{"compound": "X2-Y2SiO5", "space_group": "C2/c", "method": "r2SCAN meta-GGA", "calculated band-gap energy [eV]": 5.4, "experimental value": "optical gap = 6.69 eV (8 K)"}
{"compound": "hexagonal MoTe2", "system": "temperature: 300, doping: 20", "method": "r²SCAN with spin-orbit coupling", "inertial (conductivity) effective mass at 300 K with 10²⁰ electrons/cm³ [mₑ]": 0.61, "power factor S²σ at optimal electron doping at 300 K for a relaxation time of 10 fs [μW/(cm K²)]": 25.9, "best-axis power factor S²σ at optimal electron doping at 300 K for a relaxation time of 10 fs [μW/(cm K²)]": 27.4, "transport effective mass of holes for p = 10²⁰ cm⁻³ at 300 K [mₑ]": 1.20, "p-type PF_max (300 K, τ = 10 fs) [μW/(cm K²)]": 11.8, "p-type PF_max (best axis, 300 K, τ = 10 fs) [μW/(cm K²)]": 15.7}